DFT results

| Crystal | Space group | Case | expt. | Theory | Theoretical band gap [eV] |
|---|---|---|---|---|---|
| PbAlO3 | Pm-3m | - | - | DFT (PBEsol) | 0.0 |
| monoclinic HgKS | No. 12 | (001) face, 14.2 Å thick film | - | DFT (PBEsol) | 1.1 |
| SrBiO2Cl | P21/m | (010) surface, 8.4 Å film | bulk SrBiO2Cl (Cmcm): band gap 3.5 eV (powder) | HSE06 hybrid DFT | 4.4 |
| tetragonal BiNiO4 | No. 109 | (110) face, 7.1 Å thick film | - | HISS | 2.1 |
| MgBa2F6 | - | film, in (100) orientation,, about 8 Å thick, orientation given in the ordered crystal's axes, with bromine in place of the outermost fluorine | - | HSE06 hybrid DFT | 5.5 |
| orthorhombic MgBaS2 | No. 59 | (100) face, 12.5 Å thick film | - | mBEEF | 3.3 |
| monoclinic AgLa2F8 | No. 12 | - | - | HSE06 hybrid DFT | 0.0 |
| tetragonal SnNi3 | No. 139 | - | SnNi3 (P63/mmc): band gap 0 eV (metallic, no gap) | DFT-LDA | 0.0 |
| orthorhombic BiPd4InSb2 | No. 44 | - | - | PBEsol+DMFT | 0.0 |
| monoclinic ScO2 | No. 12 | (010) face, 8.4 Å thick film | - | GW (G0W0 from PBE) | 4.8 |
| LaRhNiP2 | P4/nmm | (100) surface, 10.2 Å film | - | HISS | 0.0 |
| monoclinic Zn2Ag3CuSr4 | No. 8 | - | - | DFT (PBEsol) | 0.0 |